First-principles data

Q: What does DFT (PBEsol) give for AgPtCu (P4/nmm)?
A: The volume is 14 Å^3/atom.

Q: What does DFT (r2SCAN) give for CdHgZn5S7 (R3m)?
A: The volume is 21 Å^3/atom.

Task: estimate the PET-OMat-S+D3(BJ) (machine-learned potential) result for tellurobismuthite (bismuth(III) telluride) (uniaxial [1-100] strain of -3.6%).
Answer: volume 33 Å^3/atom
As measured, unstrained Bi2Te3 (R-3m) has a volume of 33.87 Å³/atom (diffraction).

Q: What does MACE-MPA-0 (machine-learned potential) give for Pb9Te2Se (C2/m)?
A: The volume is 33 Å^3/atom.

Task: estimate the r2SCAN+D3(BJ)-ATM+SOC result for Ti3MoC3N (Amm2).
Answer: volume 10 Å^3/atom

Q: What does PET-MAD-S 1.6+D3(BJ) (machine-learned potential) give for ordered Bi2S1.5Se0.5Te (R3m)?
A: The volume is 29 Å^3/atom.

Q: What does DFT (r2SCAN) give for Cd2Hg4Se3S3 (P1)?
A: The volume is 28 Å^3/atom.

Q: What does vdW-DF give for K2NiF4-type Ba2ZrO4 (uniaxial [100] strain of -1%)?
A: The volume is 18 Å^3/atom.
As measured, unstrained Ba2ZrO4 (I4/mmm) has a volume of 17.16 Å³/atom (diffraction).

Q: What does SCAN+rVV10 give for ordered Mg0.75Cd0.25Te0.25S0.75 (R3m) (uniaxial [11-20] strain of -0.5%)?
A: The volume is 25 Å^3/atom.

Q: What does SevenNet-l3i5 (machine-learned potential) give for LuCo2B2 (Fddd)?
A: The volume is 12 Å^3/atom.

Q: What does DFT-LDA give for PoCl (C2/m) (+1.5% biaxial strain in the (001) plane) (remark: doubtful: it relaxed to a cell whose proportions differ from the given one's by over 8%)?
A: The volume is 28 Å^3/atom.

Q: What does DFT (r2SCAN) give for ordered Zn0.5Cd0.5At2 (P2221) ((2,2) superlattice)?
A: The volume is 44 Å^3/atom.